DFT results

crystal & symmetry & system & theory & remark & result & experiment \\
\hline
BaPd2P2 & No. 123 & - & rSCAN & - & average DOS within approximately ±0.4 eV of the Fermi level 0.290 states/eV per atom & - \\
HfNiGe2(100) surface & No. 31 & 7.8 Å film & DFT (PBE) & - & average DOS within approximately ±0.2 eV of the Fermi level 0.536 states/eV per atom & - \\
WMoP2As2 & No. 8 & - & r2SCAN+rVV10 & - & average DOS within approximately ±0.4 eV of the Fermi level 0.185 states/eV per atom & - \\
Ge3Si3N8 & No. 146 & point defect In_Ge, 1 in 6 & PBE+D3 & - & calculated largest gap near EF 3.020 eV; calculated E_LUMO − E_HOMO 0.000 eV & - \\
MgCuAl4O8 & No. 216 & neutral point defect V_Al, 28-atom cell & DFT (PBEsol) & - & max. atomic spin moment ms 0.767 μ_B & - \\
NbWS4 & No. 8 & nanosheet, 1 layer & PBE+D3(BJ) & - & formation energy per atom -0.96 eV atom⁻¹ & - \\
CdHgSSe(11-20) surface & No. 160 & 4.2 Å film & PET-OMat-S (machine-learned potential) & - & E_surf 0.16 J/m2 & - \\
Ir3Ni2(100) surface & No. 12 & 7.5 Å film & DFT (PBEsol) & - & E_surf 3.00 J/m2 & - \\
Sn3S5Se & No. 156 & - & PBE+D3(BJ) & - & elastic stiffness coefficient c13 14.11 GPa; elastic stiffness coefficient c33 29.91 GPa; elastic stiffness coefficient c44 11.16 GPa & - \\
HgZnTe2(11-20) surface & No. 160 & 4.4 Å film & HSEsol & - & conduction band minimum below the vacuum level 3.35 eV & - \\
Ti2N2S & No. 36 & - & DFT (PBE) & - & CBM effective mass 0.96 m₀ & - \\
boron nitride (BN) & - & neutral point defect V_N in a sheet, under +1.6% of biaxial strain in its plane, 32-atom cell, N-rich & optB88-vdW & doubtful: it includes the strain energy of another functional's geometry & E_form 8.45 eV & - \\
Li7Mg & P-6m2 & Zn substituting for Mg, 1 in 6 & DFT (PBE) & doubtful: it includes the strain energy of another functional's geometry & ΔE_sub -0.20 eV & - \\
B11 TiCu & - & - & EAM (force field) & - & average volume per atom 14.8 Å^3/atom & volume = 14.22 Å³/atom (diffraction) \\
dihafnium sulfide (Hf2S) & No. 194 & (10-10) surface plane, 5.8 Å film & DFT (PBEsol) & - & average DOS within approximately ±0.2 eV of the Fermi level 1.212 states/eV per atom & - \\
PtNi4Al5 & No. 123 & - & DFT (PBE) & doubtful: it includes the strain energy of another functional's geometry & formation energy per atom -0.69 eV atom⁻¹ & - \\
VPt3Se8 & No. 164 & nanosheet, 2 layers & PBE+D3(BJ) & - & WF 5.19 eV & - \\
scheelite-type barium tungstate(001) surface & - & 12.9 Å film & DFT (PBE) & - & E_vac − E_VBM 6.94 eV & - \\
rutile (titanium dioxide) & - & neutral point defect F_i, 24-atom cell, Ti-rich & SevenNet-l3i5 (machine-learned potential) & - & E_form 0.68 eV & - \\
TiCoBi & F-43m & (110) surface, 6.3 Å film & DFT-LDA & - & conduction band minimum below the vacuum level 4.39 eV & - \\
ZrSnSe4 & P2/m & sheet, 2 layers & PBE+D3(BJ) & - & mean nearest-neighbour (NN) spacing 2.694 Å; vertical height h between the lowest and highest atoms 9.312 Å; mean interlayer spacing ⟨d⟩ 6.098 Å & - \\
silicon (Si) & - & (111) surface plane, 12.6 Å film, hydrogen-capped & rSCAN & - & conduction band minimum below the vacuum level 3.76 eV & - \\
Hg2Zn3S4Se(11-20) surface & No. 160 & 5.9 Å film & PET-OMAD-S (machine-learned potential) & - & E_surf 0.33 J/m2 & - \\
titanium nitride (TiN) & - & point defect Sn_Ti, 1 in 16 & DFT-LDA & doubtful: it includes the strain energy of another functional's geometry & ΔE_sub 7.22 eV & - \\